As measured, FeSO4F (C2/c) has an ordered moment of 4.32 μB (for Fe, 2 K, neutron powder diffraction). When tavorite-type FeSO4F (C2/c, No. 15) is calculated with DD-RSH-CAM (remark: not the ground state), the calculated widest gap near the Fermi level is 6.333 eV, the calculated gap between filled and empty levels is 6.333 eV and the largest spin moment on one atom is 4.454 μB.
When a (0001) thin film of MnIr2Al4 (about 13 Å thick, orientation given in the ordered crystal's axes, with indium in place of the outermost aluminum) is calculated with DFT-LDA, the work function is 4.22 eV.